Computed values

compound & symmetry & system & observed & functional & remark & result \\
\hline
Cu3Au3In2 & Pmmm & - & - & DFT (PBEsol) & - & cell volume per atom 16 Å3/atom \\
Li2AuSn2 & I41/amd & - & - & r2SCAN meta-GGA & - & ΔH$_f$ -0.5 eV/atom \\
Au$_5$Pd$_4$ & I4/mmm & - & - & MS0 & - & theoretical electronic band gap 0.0 eV \\
Ni6BSn2 & Fm-3m & (111) surface, 17.4 Å film & - & PBEsol+DMFT & - & maximum long-time d-shell magnetic moment in the paramagnetic phase 0.089 Bohr magnetons; maximum short-time (τ = 0) d-shell moment 1.010 Bohr magnetons; quasiparticle mass enhancement factor m*/m$_b$ 1.348 \\
GaFe$_8$Sc$_3$ & Cm & Co substituting for Fe (Co$_\text{Fe}$) (site 1 of 4), substituted fraction x = 1/24 & - & HSE06 hybrid DFT & - & D(E) averaged from about 0.4 eV below to about 0.4 eV above E$_F$ 0.431 states/eV per atom; near-E$_F$ spin polarization -33.03 %; total magnetization of the cell 53.81 Bohr magnetons; maximum atom-resolved spin moment 2.981 Bohr magnetons \\
GaPdLa & P$\bar{6}$m2 & neutral La vacancy (V$_\text{La}$), 36-atom cell, chemical potentials of the pure elements & - & HSE06 hybrid DFT & doubtful: it includes the strain energy of another functional's geometry & ΔE$_f$ 4.0 eV \\
HfTi3O8 & Cm & neutral Ti vacancy (site 2 of 3), 36-atom cell, from the pure elements & - & DFT (PBEsol) & - & ΔE$_f$ 15.9 eV \\
Cd$_6$K$_3$Rb$_3$As$_5$P & P31m & - & - & r2SCAN meta-GGA & - & ΔE$_{mix}$ vs. P$\bar{3}$m1 RbKCd$_2$P$_2$ and P$\bar{3}$m1 RbKCd$_2$As$_2$ 0.769 meV per atom \\
Al$_2$NiO$_4$ & I4$_1$/amd & vanadium substituting for Al, substituted fraction x = 1/8 & - & DFT-LDA & doubtful & D(E) averaged from about 0.4 eV below to about 0.4 eV above E$_F$ 0.503 states/eV per atom; near-E$_F$ spin polarization -99.63 %; total magnetization of the cell 6 Bohr magnetons; maximum atom-resolved spin moment 1.494 Bohr magnetons \\
Mo$_3$TaSe$_6$Te$_2$ & P1 & neutral Mo vacancy (V$_\text{Mo}$) (site 3 of 3), 24-atom cell, chemical potentials of the pure elements & - & SG4 & doubtful: it includes the strain energy of another functional's geometry & ΔE$_f$ 4.3 eV \\
Cu$_2$MgBa & R$\bar{3}$m & Pb substituting for Mg (Pb$_\text{Mg}$), substituted fraction x = 1/8 & - & DFT (PBEsol) & - & substitutional energy -0.2 eV \\
RbKHgTe & F-43m & Sr substituting for K, 1 in 8 & - & HSE06 hybrid DFT & - & theoretical width of the largest electronic gap close to E$_F$ 2.023 eV; maximum atom-resolved spin moment 0.075 Bohr magnetons \\
La$_2$MgN$_2$ & I4/mmm & (101) surface, d$_{slab}$ = 10.8 Å & - & DFT (PBEsol) & - & D(E) averaged from about 0.2 eV below to about 0.2 eV above E$_F$ 0.510 states/eV per atom \\
TaInO$_4$ & Cmmm & neutral O vacancy (V$_\text{O}$) (next to 1 In and 2 Ta), 24-atom cell, chemical potentials of the pure elements & - & DFT (PBEsol) & - & ΔE$_f$ 4.5 eV \\
SnS & P4/m & Te substituting for S (Te$_\text{S}$) (site 1 of 2), substituted fraction x = 1/16 & undoped SnS (orthorhombic, Pnma): band gap 1.07 eV (ceramic) & HSE06 hybrid DFT & - & theoretical width of the largest electronic gap close to E$_F$ 0.891 eV; theoretical HOMO-LUMO gap 0.891 eV \\
W$_3$GeSi$_5$ & I4mm & (110) surface, d$_{slab}$ = 4.6 Å & - & optB88-vdW & doubtful: it includes the strain energy of another functional's geometry & surface formation energy 2.1 J m⁻² \\
Ca$_2$SrO$_3$ & P$\bar{3}$m1 & - & - & r2SCAN meta-GGA & - & cell volume per atom 15 Å3/atom \\
Be$_2$CaP$_2$ & P$\bar{3}$m1 & - & - & DFT (PBEsol) & - & ΔH$_f$ -0.8 eV/atom \\
YInAl6N8 & Pm & neutral N vacancy (site 2 of 8), 32-atom cell, from the pure elements & - & HSE06 hybrid DFT & doubtful: it includes the strain energy of another functional's geometry & ΔE$_f$ 5.6 eV \\
AlIn$_3$As$_2$Sb$_2$ & P3m1 & - & - & PET-MAD-S 1.6 (machine-learned potential) & - & modulus of rigidity (Hill average) 24.34 GPa; polycrystalline Young's modulus (Hill) 63.06 GPa; elastic stiffness coefficient c$_{11}$ 82.68 GPa; elastic stiffness coefficient c$_{12}$ 36.20 GPa; elastic stiffness coefficient c$_{13}$ 29.71 GPa; elastic stiffness coefficient c$_{33}$ 107.0 GPa \\
Sc2CoGa & Fm-3m & (110) surface, 9.0 Å film & - & DFT (PBEsol) & not the ground state & surface formation energy 1.3 J m⁻² \\
Y5SiSe4 & I4/m & neutral Se interstitial, 30-atom cell, from the pure elements & - & MS-B86bl & doubtful: it includes the strain energy of another functional's geometry & ΔE$_f$ 2.0 eV \\
Pb$_2$AcNaSe$_2$S$_2$ & Imm2 & - & - & SevenNet-l3i5 (machine-learned potential) & - & cell volume per atom 29 Å3/atom \\
Ir$_4$ScY$_3$ & P4/mmm & neutral Sc vacancy (V$_\text{Sc}$), 32-atom cell, chemical potentials of the pure elements & - & DFT (PBEsol) & doubtful & ΔE$_f$ 4.8 eV \\